Simulation summary

1. CaMg₂Ag₂ [No. 139]: r²SCAN mean atomic volume 23 A^3/atom
2. RuW₃O₈ [No. 71]: HISS mean atomic volume 11 A^3/atom
3. MgAu2Ga [P4/mmm]: GGA-PBEsol mean atomic volume 17 A^3/atom; vs expt.: MgAu2Ga (P63/mmc): volume = 17.91 Å³/atom (297 K, diffraction)
4. chalcopyrite cadmium germanium phosphide [No. 122], -1.5% [001] uniaxial strain: PET-OMat-S (machine-learned potential) mean atomic volume 23 A^3/atom; vs expt.: unstrained CdGeP2 (I-42d): volume = 22.15 Å³/atom (diffraction)
5. ScPtAg [No. 107]: HSE mean atomic volume 18 A^3/atom
6. Rb₃AlGa₂Bi₃H₃ [No. 146]: MACE-MPA-0 (machine-learned potential) mean atomic volume 29 A^3/atom
7. SnGe₅ [No. 44]: HSE mean atomic volume 25 A^3/atom
8. Hf3PtSe8 [P-3m1], -0.8% biaxial strain in the (0001) plane: r2SCAN+D3(BJ) mean atomic volume 24 A^3/atom
9. Nb₂V₃Zn [No. 38]: GGA-PBEsol mean atomic volume 15 A^3/atom
10. AuGeTe4 [C2/m], -1.2% biaxial strain in the (010) plane: GGA-PBEsol mean atomic volume 26 A^3/atom
11. Nb₂B [No. 166]: DFT-LDA mean atomic volume 14 A^3/atom
12. AuCu [No. 221]: DFT-LDA mean atomic volume 14 A^3/atom; vs expt.: AuCu (P4/mmm): volume = 14.39 Å³/atom (diffraction)